DFT results

orthorhombic H5PCl2 (Imm2, #44) by PBEsol+D3 -> calculated band gap 5.59 eV
double perovskite NaLa2TaO6, strained +3% in shear between [010] and [001] by DFT (r2SCAN) -> calculated band gap 4.52 eV
tetragonal cesium rubidium calcium antimonide CsRbCa2Sb2 (P4mm, #99), same cell size and shape as CsRbCa2Bi2 by DD-r²SCANH -> calculated band gap 2.48 eV
monoclinic ordered Zn0.75Cd0.25Se (Cm, #8) by hybrid DFT (HSE06) -> calculated band gap 2.02 eV [measured: Zn0.75Cd0.25Se (alloy, F-43m): band gap = 2.46 eV (film, 15 K, photoluminescence)]
InBr2I (P63/mmc), on the lattice of TlBr2I by MVS -> calculated band gap 1.80 eV
trigonal hafnium tin selenide HfSn3Se8 (P-3m1, #164) by HSE06+D3(BJ) -> calculated band gap 0.85 eV
Sr2AuPd3Ga4 (P-4m2) by DFT-LDA -> calculated band gap 0.00 eV
rhombohedral C4H6N4O4 (R-3, #148) by SCAN+rVV10 -> calculated band gap 3.09 eV
orthorhombic Mg2Zn2S3Te (Pmmm, #47) by rev-vdW-DF2 -> calculated band gap 0.00 eV
monoclinic Be2F3I (Cm, #8) by DFT-LDA -> calculated band gap 5.02 eV
hexagonal Hf4SiC3 (P6_3/mmc, #194) by hybrid DFT (HSE06) -> calculated band gap 0.00 eV
La2NiPtO6 (C2/m), spins 120° spiral by hybrid DFT (HSE06) -> calculated band gap 3.32 eV